First-principles data

Within HSE06+D3, CsSbSe2 [P21/c] is found to have a ΔHf of -0.80 eV per atom.

KBH4 [P42/nmc] was studied in DFT (PBEsol), where its ΔHf equals -0.40 eV per atom. In experiments on KBH4 (Fm-3m), the formation enthalpy is -227.4 kJ/mol (298 K).

marcasite-type FeSe2 [Pnnm] was studied in revPBE+D3, where its ΔHf equals -0.48 eV per atom. Experiment gives it a formation enthalpy of -109 kJ/mol (give or take 0.052, at 298 K).

Ba3Ta2Se9 [P2_1/c] was studied in DFT (PBEsol), where its ΔHf equals -1.29 eV per atom.